According to r²SCAN+rVV10 fit to orders, Monte Carlo, CrTeI [I41md] (transition: Curie) has a Curie temperature from energy mapping of 278 K.
According to r2SCAN meta-GGA, Cd2SiS4 [I-42m] has a net spin moment of 0.0 Bohr magnetons per atom.
At the the learned potential PET-OMATPES, at its own relaxed structure and not DFT's level, YNiTe [P-3m1] shows a volume V after geometry optimisation with a machine-learned force field of 26.12 Å3/atom, a ML-potential energy of formation for structures optimised with the same potential of -0.739 eV/atom and a MLIP energy above competing phases (MLIP-relaxed structures) of 387 meV per atom.
At the PBEsol, from the optical spectrum level, NaHg3 [P63/mmc] (wavelength: 800, thickness: 10) shows a free-carrier plasma frequency ωp of 5.80 eV.
At the r2SCAN meta-GGA level, Th2(CN2)N2 [Cmce] (remark: without LO-TO splitting) shows a highest-frequency Γ mode without LO–TO splitting of 2006 cm-1.
According to r²SCAN, of the electrons alone, at long wavelengths, CaGe2O5 [Pbam] has a refraction index of 1.909 and a Δn of 0.100.
According to r2SCAN meta-GGA, SrAl7P [I4mm] has a mass per unit volume of 3.06 g/cc, an E_compound − E_competing phases of 172 meV per atom, a cohesive energy per atom of 3.53 eV/atom and a DOS at EF of 0.41 per eV per atom.
According to r2SCAN meta-GGA, CaIn2 [P63/mmc] has a logarithmic average phonon frequency ω_log in r2SCAN of 10.7 meV, a λep⟨(ħω)²⟩ with the r²SCAN functional of 21 meV² and a μ₀H_c(0 K) of 0 mT.
At the HSE06 hybrid DFT level, NaSmSe2 [R-3m] (remark: 4f levels left out) shows a computed smallest direct gap of 3.42 eV.
In the lab, Na2O2 (P-62m) shows a highest zone-centre phonon of 793 cm⁻¹ (powder, Raman spectroscopy). At the r²SCAN+rVV10 level, Na2O2 [P-62m] (remark: without LO-TO splitting) shows a highest-frequency Γ mode without LO–TO splitting of 866 cm-1.
At the r²SCAN+D4 level, LiBiTe2 [Fdd2] shows a ferroelectric double-well depth of 4.8 meV per atom and an energy barrier for polarization reversal of 4.8 meV per atom.
At the HSE06 hybrid DFT level, Mg2RuH6 [Fm-3m] shows a computed smallest direct gap of 4.54 eV.
According to r2SCAN meta-GGA, ScO(CO2)(OH) [C2/m] has an average volume per atom of 13 Å3/atom.
At the r2SCAN meta-GGA level, Ru5B7 [P-6m2] shows a ΔHf of -0.3 eV/atom.
According to r²SCAN, static, by perturbation theory, MgZnPI [Pna21] has a powder d_eff in the static limit of 4.99 pm/V and a zero-frequency NLO coefficient d for co-polarized fields, maximized over direction of 7.47 pm/V.
According to r2SCAN meta-GGA, Sr2ZnO3 [Cmc21] has a ΔHf of -2.4 eV/atom.